Formula & Symmetry & Method & Remark & Volume [Å³/atom] & lab value \\
\hline
Heusler Ni2TiGa & Fm-3m, no. 225 & HSEsol & - & 12.1 & volume = 12.71 Å³/atom (diffraction) \\
half-Heusler LaPdBi & - & BEEF-vdW & - & 28.8 & - \\
perovskite KMgF3 & Pm-3m & r²SCAN & - & 12.6 & volume = 12.67 Å³/atom (diffraction) \\
Al2Mo3O12 (aluminum molybdate) & P21/c, no. 14 & revPBE & - & 16.2 & - \\
MoI2 (molybdenum diiodide) & Cmce, no. 64 & HSE & it relaxed far from the starting structure & 39.5 & volume = 34.64 Å³/atom (diffraction) \\
Tl2Ba2CaCu2O8 & I4/mmm & LAK & - & 15.4 & volume = 14.52 Å³/atom (diffraction) \\
Cs2CuNbSe4 & Fddd, no. 70 & revPBE+D3 & - & 32.8 & volume = 33.39 Å³/atom (293 K, diffraction) \\
antifluorite sodium selenide & - & MS2 & - & 25.7 & volume = 26.31 Å³/atom (diffraction) \\
CaB6 (calcium hexaboride) & Pm-3m, no. 221 & RPBE & - & 10.4 & volume = 10.17 Å³/atom (diffraction) \\
K3CdB5O10 & P21/c & GGA-PBE & it relaxed far from the starting structure & 15.0 & volume = 13.75 Å³/atom (296 K, diffraction) \\
A15 Mo3Ga & Pm-3n & HSEsol & - & 14.6 & volume = 15.11 Å³/atom (300 K, diffraction) \\
B2 nickel monoaluminide & - & HSE & - & 11.8 & volume = 11.96 Å³/atom (diffraction) \\
NaBaP3O9 & P212121 & r2SCANh & - & 14.0 & volume = 14.02 Å³/atom (diffraction) \\
spinel cobalt chromite & Fd-3m, no. 227 & r2SCAN0 & - & 10.2 & volume = 10.34 Å³/atom (diffraction) \\
K2SiO3 (potassium metasilicate) & P21/c, no. 14 & GGA-PBEsol & - & 16.6 & volume = 16.80 Å³/atom (diffraction) \\
beta-Na2S2 & P63/mmc & vdW-DF-cx & - & 22.2 & Na2S2 (R-3m): volume = 26.23 Å³/atom (diffraction) \\